Computed values

[r²SCAN] AlZnSrBa [#160]: ρλ perpendicular to the c-axis = 17.52 10⁻¹⁶ Ω m², ρλ product along [001] = 81.41 10⁻¹⁶ Ω m²
[TASK] GaAl3N4 [P-43m], +1.5% biaxial strain in the (111) plane: calculated band-gap energy = 4.50 eV [experiment: Al0.75Ga0.25N (alloy, wurtzite, P63mc): band gap 5.25 eV (film, 300 K, deep-UV photoluminescence)]
[HSE06] Au2TeS [#36] (remark: doubtful: it relaxed to a cell whose proportions differ from the given one's by over 8%): volume = 26.0 Å3/atom
[HSE06] PtCd2 [Fm-3m]: ΔE_f = -0.31 eV atom⁻¹
[r²SCAN] AlGa3P3Sb [#38]: ΔE_f = -0.41 eV atom⁻¹
[SevenNet-l3i5 (machine-learned potential)] Pb2Zn3CdO6 [C2] (remark: without LO-TO splitting): highest-frequency Γ mode without LO–TO splitting = 552 cm⁻¹
[r²SCAN] BaSrSe2O8 [R-3]: cell parameter a = 5.333 angstrom, unit cell dimension c = 23.08 angstrom, crystal density = 4.477 g/cm^3, average nearest-neighbor distance = 1.829 angstrom
[PBEsol] CdBeSSe [#26]: volume = 20.3 Å3/atom
[PBEsol] Al3Co2 [#164]: density of states within about 0.2 eV of the Fermi energy = 0.781 states/eV per atom, Voigt–Reuss–Hill shear modulus = 84.79 GPa, Young's modulus (Voigt–Reuss–Hill average) = 214.0 GPa, second-order elastic constant C11 = 259.4 GPa, second-order elastic constant C12 = 107.2 GPa, second-order elastic constant C13 = 76.37 GPa
[rev-vdW-DF2] InCuTi4N2 [#187] (remark: doubtful: it includes the strain energy of another functional's geometry): ΔE_f = -1.11 eV atom⁻¹
[HSE06] Ag2HgGeS3Se [Cm]: calculated smallest valence-to-conduction band gap at the same k-point = 1.056 eV
[TASK] Sn2Ge2STe3 [#160]: calculated smallest valence-to-conduction band gap at the same k-point = 1.034 eV
[HSE06] In2BNAs2 [#156]: bulk elastic modulus = 85 GPa
[r²SCAN] Si2CSn [#42], +3% (010) biaxial strain: volume = 19.5 Å3/atom
[PET-OMat-S (machine-learned potential)] Y2ZnAlC [P4/mmm]: ΔE_f = -0.36 eV atom⁻¹
[PBEsol] AlTi2 [#194]: ab-plane electron-phonon resistivity at room temperature = 63.39 micro-ohm cm, phonon resistivity ρ_ph parallel to c at room temperature = 41.76 micro-ohm cm, EPC constant λ = 0.498, electron mean free path λ (300 K) = 2.407 nm
[PBEsol] HfGe3O8 [P2/m]: ΔE_f = -2.14 eV atom⁻¹
[rVV10] PtTe [#166], -0.8% (0001) biaxial strain: frequency of the lowest Γ-point optical mode (negative values denote imaginary frequencies) = 81.10 cm⁻¹
[rev-vdW-DF2] Zn2Pb3Se2Te3 [#8]: volume = 33.0 Å3/atom
[r²SCAN] Bi4O4TeS [Cmmm]: reciprocal of the direction-averaged inverse hole effective mass = 0.483 mₑ, highest Γ-point phonon frequency of the simulation cell = 468.2 cm⁻¹
[PET-MAD-S 1.6 (machine-learned potential)] PdRb2F5 [#123], under 7.5 GPa pressure (remark: without LO-TO splitting): highest-frequency Γ mode without LO–TO splitting = 596 cm⁻¹
[PET-OMAD-S (machine-learned potential)] dipotassium diselenide [#194]: volume = 32.7 Å3/atom
[r2SCAN+D3(BJ)] Sb4Se2S [#166], under 1.5 GPa pressure: volume = 26.6 Å3/atom
[r²SCAN] MgZnCd2Te4 [Cm], +3% biaxial strain in the (010) plane: frequency of the lowest Γ-point optical mode (negative values denote imaginary frequencies) = 34.07 cm⁻¹
[LDA] CdMgSi2As4 [#82]: polycrystalline P-wave velocity = 5.003 km/s, S-wave velocity of the polycrystalline material = 2.662 km/s, θ_D from elastic constants = 311.9 K
[PBEsol] RbK4AgSb2 [R-3m] (remark: doubtful): average high-frequency dielectric constant = 6.887, polarization-averaged long-wavelength refractive index = 2.624
[rVV10] Zr2SnAsTe2 [P-4m2]: volume = 24.4 Å3/atom
[PBEsol] WNb [#25]: ΔE_f = 0.11 eV atom⁻¹
[r²SCAN] CuAg2SbSe4 [#121]: cell parameter a = 5.750 angstrom, unit cell dimension c = 12.47 angstrom, crystal density = 5.774 g/cm^3, average nearest-neighbor distance = 2.492 angstrom, mean interatomic distance between silver and its 4 nearest neighbouring atoms = 2.633 angstrom
[SCAN] AgBaGe [#187]: ΔE_f = -0.47 eV atom⁻¹
[PET-OMat-S (machine-learned potential)] HfTi2AlB [P4/mmm]: ΔE_f = -0.37 eV atom⁻¹
[r²SCAN] AlTe [I4/mcm]: ΔE_f = -0.17 eV atom⁻¹